Computed values

With SOGGA11, we obtain for a neutral magnesium-site vacancy in magnesium sulfide (MgS) (space group F-43m, No. 216) (54-atom supercell) a calculated largest energy gap near the Fermi level of 3.219 eV and a calculated highest occupied to lowest unoccupied eigenvalue gap of 0.000 eV.
Calculations on a tin substitutional on platinum in pyrite platinum pernitride (1/8 substitution) with DD-r2SCANH yield a calculated largest energy gap near the Fermi level of 1.636 eV and a calculated highest occupied to lowest unoccupied eigenvalue gap of 1.636 eV.
Calculations on Cu2GeSe3 (space group Cmc21) with DFT-HSE06 yield a calculated largest energy gap near the Fermi level of 0.774 eV and a calculated highest occupied to lowest unoccupied eigenvalue gap of 0.774 eV. Experiment gives Cu2GeSe3 (Imm2) a band gap of 0.78 eV.
With DFT-HSE06, we obtain for TlKS3 (space group Cc, No. 9) a calculated largest energy gap near the Fermi level of 1.660 eV and a calculated highest occupied to lowest unoccupied eigenvalue gap of 1.660 eV.
With AM05+SOC, we obtain for a neutral strontium self-interstitial in RhSrO6At (space group P312, No. 149) (27-atom supercell) a calculated largest energy gap near the Fermi level of 0.889 eV and a calculated highest occupied to lowest unoccupied eigenvalue gap of 0.000 eV.
Calculations on a neutral technetium self-interstitial in TcKCl3 (space group Cc, No. 9) (40-atom supercell) with DFT-HSE06 yield a calculated largest energy gap near the Fermi level of 1.576 eV, a calculated highest occupied to lowest unoccupied eigenvalue gap of 1.576 eV, a total spin magnetic moment of the cell of 1 μ_B and a largest atomic spin magnetic moment of 1.091 μ_B.
With DFT-HSE06, we obtain for a neutral lanthanum-on-indium antisite (site 1 of 2) in In2LaCsBr6 (space group R3, No. 146) (40-atom supercell) a calculated largest energy gap near the Fermi level of 2.879 eV and a calculated highest occupied to lowest unoccupied eigenvalue gap of 0.642 eV.
Calculations on a lead substitutional on germanium in germanium monosulfide (GeS) (space group P2_1/m, No. 11) (dopant: Pb, 6.25%) with DFT-HSE06 (remark: doubtful: the cells may differ in a second way, such as a distortion that only some of them made, so their differences needn't come from the stated change) yield a calculated largest energy gap near the Fermi level of 1.094 eV and a calculated highest occupied to lowest unoccupied eigenvalue gap of 1.094 eV. As measured, undoped GeS (phase not stated) has a band gap of 1.65 eV (indirect, bulk).